When Cu2O (Pn-3m) is measured, the highest zone-centre phonon is 79 meV (Γ4- (Γ15-) mode). When cuprite Cu$_2$O is calculated with GGA-PBE (remark: without LO-TO splitting), the highest zone-center phonon is 619 cm-1. We ran PET-OMAD-S (machine-learned potential) on Sc$_2$InBN$_4$ (R$\bar{3}$m) (remark: without LO-TO splitting) and found that its highest zone-center phonon is 688 cm-1. When NbPb$_2$CGe$_2$ (P3m1) is calculated with PET-OMat-S (machine-learned potential) (remark: without LO-TO splitting), the highest zone-center phonon is 726 cm-1. When Ba$_2$CrReO$_6$ (barium chromium rhenium oxide) (Fm$\bar{3}$m) is calculated with SevenNet-l3i5 (machine-learned potential) (remark: without LO-TO splitting), the highest zone-center phonon is 642 cm-1. In the lab, unstrained CoAl2O4 (Fd-3m) shows a highest zone-centre phonon of 751 cm⁻¹ (powder, Raman). We ran GGA-PBEsol on CoAl$_2$O$_4$ spinel (+3.6% isotropic strain within the (001) plane) (remark: without LO-TO splitting) and found that its highest zone-center phonon is 718 cm-1. When LaYH6O6 (P-6) is calculated with MACE-MPA-0 (machine-learned potential) (remark: without LO-TO splitting), the highest zone-center phonon is 3686 cm-1. We ran PET-OMat-S (machine-learned potential) on MoOS (F-43m) (+3.6% shear strain between [001] and [110]) (remark: without LO-TO splitting) and found that its highest zone-center phonon is 395 cm-1. In the lab, PbTiO3 (tetragonal perovskite, P4mm) shows a highest zone-centre phonon of 626.8 cm⁻¹ (ceramic, 300 K, unpolarised Raman). When cubic perovskite PbTiO$_3$ (Pm-3m starting model) is calculated with GGA-PBE (remark: without LO-TO splitting), the highest zone-center phonon is 462 cm-1. When intermetallic Pt$_2$AgZn (Pmmm) (-1% isotropic strain within the (100) plane) is calculated with PET-MAD-S 1.6 (machine-learned potential) (remark: without LO-TO splitting), the highest zone-center phonon is 192 cm-1. In experiments on unstrained Sb (R-3m), the highest zone-centre phonon is 155.8 cm⁻¹ (single crystal, 7 K, femtosecond pump-probe reflectivity). When rhombohedral Sb (R$\bar{3}$m) (biaxially strained by +2% in the (0001) plane, cell otherwise fixed) is calculated with GGA-PBEsol (remark: without LO-TO splitting), the highest zone-center phonon is 135 cm-1. When InGa$_3$TeSe$_3$ (P3m1) is calculated with PBE+D3(BJ) (remark: without LO-TO splitting), the highest zone-center phonon is 294 cm-1. When MgZnO$_2$ (magnesium zinc oxide) (R$\bar{3}$m) (uniaxial ε_[0001] = -3%, ε$_⊥$ = 0) is calculated with GGA-PBEsol (remark: without LO-TO splitting), the highest zone-center phonon is 555 cm-1. When W3MoSe12 (P4) is calculated with PET-MAD-S 1.6 (machine-learned potential) (remark: without LO-TO splitting), the highest zone-center phonon is 366 cm-1. When InTe (indium telluride) (I4/mcm) is calculated with LDA (remark: without LO-TO splitting), the highest zone-center phonon is 188 cm-1. When LaYO$_3$ (lanthanum yttrium oxide) (P3m1) (biaxially strained by -3.6% in the (11$\bar{2}$0) plane, cell otherwise fixed) is calculated with GGA-PBE (remark: without LO-TO splitting), the highest zone-center phonon is 509 cm-1. We ran SevenNet-l3i5 (machine-learned potential) on Ga$_3$PAsSb (P3m1) (remark: without LO-TO splitting) and found that its highest zone-center phonon is 318 cm-1. When Ir3PdFe3 (R3) is calculated with PET-OMat-S (machine-learned potential) (remark: without LO-TO splitting), the highest zone-center phonon is 228 cm-1. When Na$_2$CaOF$_2$ (P4/mmm) (biaxially strained by +1% in the (001) plane, cell otherwise fixed) is calculated with GGA-PBEsol (remark: without LO-TO splitting), the highest zone-center phonon is 396 cm-1. We ran GGA-PBE on La4InSnPb4 (P4/m) (remark: without LO-TO splitting) and found that its highest zone-center phonon is 128 cm-1. We ran PET-OMat-S (machine-learned potential) on Ga$_2$AlP$_3$ (gallium aluminum phosphide) (P3m1) (remark: without LO-TO splitting) and found that its highest zone-center phonon is 431 cm-1. When V$_2$CN (P4/mmm) is calculated with GGA-PBE (remark: without LO-TO splitting), the highest zone-center phonon is 594 cm-1. As measured, unstrained SiC (3-layer polytype, F-43m) has a highest zone-centre phonon of 795 cm⁻¹ (Raman). When wurtzite SiC (+1.5% shear, axes [1$\bar{1}$00] and [0001]) is calculated with GGA-PBEsol (remark: without LO-TO splitting), the highest zone-center phonon is 826 cm-1. We ran GGA-PBEsol on LaF$_3$ (lanthanum fluoride) (P$\bar{3}$m1) (under 12 GPa pressure) (remark: without LO-TO splitting) and found that its highest zone-center phonon is 450 cm-1. When TaVO$_5$ (tantalum vanadium oxide) (Pmn2$_1$) (biaxially strained by +1.6% in the (010) plane, cell otherwise fixed) is calculated with GGA-PBE (remark: without LO-TO splitting), the highest zone-center phonon is 929 cm-1.